Calculated properties

Compound & Space group & System & Functional & Result & expt. \\
\hline
TlFe(SeO4)2 & P321 & - & r²SCAN & cell volume per atom 15.8 Å³/atom & - \\
Fe2O3·2H2O & C2 & - & GGA-PBE & ΔHf -1.10 eV/atom & - \\
LaNi2Zn & R-3m & - & r²SCAN & magnetic moment per atom 0.00 μB/atom & - \\
Zr2P & I4/mcm & - & r²SCAN & ΔHf -1.14 eV/atom & - \\
ScInF6 & R-3 & - & r²SCAN0 & cell volume per atom 16.0 Å³/atom & - \\
RbPd2Ge2 & I4/mmm & - & r²SCAN & D_calc 6.03 g/cm3; cohesive energy 3.70 eV/atom; N(EF) 0.415 per eV per atom & - \\
KVO3 & Pbcm & - & r²SCAN & D_calc 2.93 g/cm3; cohesive energy 5.35 eV/atom & density 2.9 g/cm³ (orthorhombic, directly measured) \\
UTc2Si2 & I4/mmm & - & r²SCAN & magnetic moment per atom 0.44 μB/atom & - \\
CrCoNi3B5 & Amm2 & - & r²SCAN & incompressibility 290 GPa & - \\
NH4SiBr3 & R3c & - & r²SCAN+rVV10 & D_calc 2.78 g/cm3; formation energy ΔEcp relative to the most competing phases 123 meV per atom; cohesive energy 3.12 eV/atom & - \\
I & I41/amd & - & GGA-PBE & ΔHf 0.11 eV/atom & - \\
CuVO3 & C2/m & - & r²SCAN+U & cell volume per atom 13.6 Å³/atom & - \\
vanadium pentoxide (V2O5) & C2/m & - & r²SCAN+rVV10 & hole effective mass in the heaviest direction 10.91 m_0; hole DOS mass 8.53 m_0; energy separation to the next band at the valence band maximum 0.19 eV; smallest energy separation to the next band among states near the valence band maximum 0.02 eV & - \\
Ni2VSe4 & Cm & - & r²SCAN & magnetic moment per atom 0.20 μB/atom & - \\
YCoBH & P4/nmm & - & GGA-PBE & cell volume per atom 11.8 Å³/atom & - \\
SrLaCu4 & F-43m & - & GGA-PBEsol & ΔHf 0.04 eV/atom & - \\
magnesium metaborate (MgB2O4) & Pc & - & r²SCAN+U & cell volume per atom 8.3 Å³/atom & - \\
Hf3Ge2 & P4/mbm & - & GGA-PBE & cell volume per atom 19.0 Å³/atom & - \\
CsAu2Hg2 & I4/mmm & - & r²SCAN+rVV10 & ΔHf -0.21 eV/atom & - \\
CsNa2Bi & Pmmn & - & r²SCAN+rVV10 & magnetic moment per atom 0.00 μB/atom & - \\
SrPtF6 & R-3 & - & r²SCAN & ΔHf -2.60 eV/atom & - \\
Sr2MoO5 & Cmcm & ISPIN = 1 & GGA-PBE & ΔHf -2.52 eV/atom & - \\
Rb2PdP2 & Cmcm & - & HSE & calculated minimum direct energy gap 2.00 eV & - \\
LiGaSn & P63mc & - & r²SCAN & ΔHf -0.30 eV/atom & - \\
NaSi2B12O5 & C2/m & - & r²SCAN+rVV10 & incompressibility 137 GPa & - \\
TiMoAs2 & Pmc21 & - & r²SCAN & calculated energy gap 0.00 eV & - \\
Tl2Hg3S4 & C2 & - & r²SCAN+rVV10 & ΔHf -0.23 eV/atom & - \\
orthorhombic perovskite strontium hafnate & Pnma & - & HSE & calculated minimum direct energy gap 5.86 eV & SrHfO3 (Pnma): band gap 6.1 eV (film, spectroscopic ellipsometry) \\
rubidium tin bromide (RbSnBr3) & Cmcm & - & r²SCAN+rVV10 & cell volume per atom 34.4 Å³/atom & - \\
K2BaTiSe4 & Fddd & - & GGA-PBE & D_calc 3.54 g/cm3; cohesive energy 3.83 eV/atom & - \\
(HS2O7)(N2S3) & P-1 & - & r²SCAN+D4 & D_calc 2.31 g/cm3; formation energy ΔEcp relative to the most competing phases 134 meV per atom & - \\
Ag2RuO2(AsO4) & P-1 & - & r²SCAN & D_calc 6.10 g/cm3; formation energy ΔEcp relative to the most competing phases 46 meV per atom; cohesive energy 4.06 eV/atom & - \\